With DFT-r2SCAN, we obtain for hexagonal N$_3$RhSr$_3$ (space group P6$_3$/m) a theoretical VBM–CBM gap of 0.00 eV.

With DFT-HSE06, we obtain for tetragonal As$_4$CdGa$_2$Sn (space group I-42m) a theoretical VBM–CBM gap of 0.63 eV.

Calculations on monoclinic Al$_2$FeLi$_3$O$_6$ (space group C2/m) with DFT-HSE06 yield a theoretical VBM–CBM gap of 3.84 eV.

With DFT-r2SCAN, we obtain for Y2CuGaGe2 (space group Pmm2) a theoretical VBM–CBM gap of 0.00 eV.

With DD-RSH-CAM, we obtain for orthorhombic CrMgO$_4$ (space group Cmcm) a theoretical VBM–CBM gap of 5.64 eV.

Calculations on loellingite As$_2$Fe with DFT-HSE06 yield a theoretical VBM–CBM gap of 1.30 eV. Measurements on it find a band gap of 0.22 eV (marcasite/loellingite type, thermal gap, from slope Eg/2kT, intrinsic above 170 K, resistivity vs temperature).

Calculations on triclinic Ca$_4$HfN$_4$ (space group P-1) with HSE06+D3 yield a theoretical VBM–CBM gap of 2.26 eV.

Calculations on orthorhombic Sr$_2$Zn$_7$ (space group Cmcm) with DFT-r2SCAN yield a theoretical VBM–CBM gap of 0.00 eV.

Calculations on monoclinic Mg$_2$O$_9$V$_4$ (space group C2/c) with DFT-HSE06 yield a theoretical VBM–CBM gap of 1.79 eV.

Calculations on clinopyroxene O$_3$SiZn (space group C2/c) with DFT-HSE06 yield a theoretical VBM–CBM gap of 5.55 eV.

Calculations on monoclinic GaS$_4$Sb (space group P2/m) with DFT-HSE06 yield a theoretical VBM–CBM gap of 0.81 eV.

With r2SCAN+rVV10, we obtain for rock-salt MgS (space group Fm-3m) a theoretical VBM–CBM gap of 3.45 eV.

Calculations on rhombohedral Ca$_3$MoO$_6$ (space group R-3) with DFT-HSE06 yield a theoretical VBM–CBM gap of 4.11 eV.

Calculations on trigonal Mo$_2$O$_8$ScTl (space group P-3m1) with DFT-HSE06 yield a theoretical VBM–CBM gap of 4.58 eV.

Calculations on SbSeI (space group Pnma) with HSE06+D3 yield a theoretical VBM–CBM gap of 1.97 eV. Experimentally, SbSeI (Pnma) has an optical gap of 1.7 eV (from a Tauc plot for direct transitions, at an unstated temperature, by diffuse reflectance, on a powder).

With DD-RSH-CAM with spin-orbit coupling, we obtain for rhombohedral Lu$_6$O$_{12}$W (space group R-3) a theoretical VBM–CBM gap of 5.42 eV.

Calculations on rhombohedral AlMgO$_4$Sc (space group R3m) with DD-r2SCANH yield a theoretical VBM–CBM gap of 7.68 eV.

Calculations on trigonal Bi$_2$Pb$_5$Te$_8$ (space group P-3m1) with DFT-HSE06 (remark: without spin-orbit coupling) yield a theoretical VBM–CBM gap of 0.95 eV.

Calculations on tetragonal AgGaS$_4$Zn$_2$ (space group I-42m) with DD-r2SCANH with spin-orbit coupling yield a theoretical VBM–CBM gap of 3.17 eV.

Calculations on monoclinic O$_7$Si$_2$Ti$_2$ (space group C2/m) with DFT-HSE06 yield a theoretical VBM–CBM gap of 3.16 eV.

Calculations on monoclinic AgGaO$_8$S$_2$ (space group C2/m) with DFT-HSE06 yield a theoretical VBM–CBM gap of 4.99 eV.

With DFT-r2SCAN, we obtain for Cu3Ti-type Cu$_3$Sn a theoretical VBM–CBM gap of 0.00 eV. Measurements on Cu3Sn (Cmcm) find a band gap of 0 eV (metallic, no gap).

With evGW0, we obtain for cubic ordered Ga$_{0.25}$Al$_{0.75}$As (space group P-43m) a theoretical VBM–CBM gap of 2.26 eV. As measured, Ga0.25Al0.75As (alloy, F-43m) has a band gap of 2.0 eV (300 K, indirect, Schottky barrier photoresponse).

With DFT-HSE06, we obtain for K2NaTlO3 (space group P21/c) a theoretical VBM–CBM gap of 2.66 eV.

Calculations on CuMg2V2O8 (space group P21/c) with DFT-HSE06 yield a theoretical VBM–CBM gap of 3.59 eV.

Calculations on cubic Ag$_6$MnSe$_8$Ta (space group F-43m) with DFT-HSE06 yield a theoretical VBM–CBM gap of 0.51 eV.

With r2SCAN0, we obtain for monoclinic Al$_2$O$_4$Sr (space group P2$_1$) a theoretical VBM–CBM gap of 7.12 eV. In the lab, it shows a band gap of 6.5 eV.

With DFT-r2SCAN, we obtain for orthorhombic IrLa$_4$Ni$_3$ (space group Pmm2) a theoretical VBM–CBM gap of 0.00 eV.

With DFT-HSE06, we obtain for orthorhombic Cu$_3$S$_2$TaTe$_2$ (space group Cmm2) a theoretical VBM–CBM gap of 1.89 eV.

Calculations on orthorhombic Cl$_2$GeS (space group Pnna) with DFT-r2SCAN yield a theoretical VBM–CBM gap of 3.59 eV.

With HSE06+D3, we obtain for rhombohedral InKO$_2$ (space group R-3m) a theoretical VBM–CBM gap of 3.96 eV.

With DFT-r2SCAN, we obtain for LiThRh2 (space group P4/mmm) a theoretical VBM–CBM gap of 0.00 eV.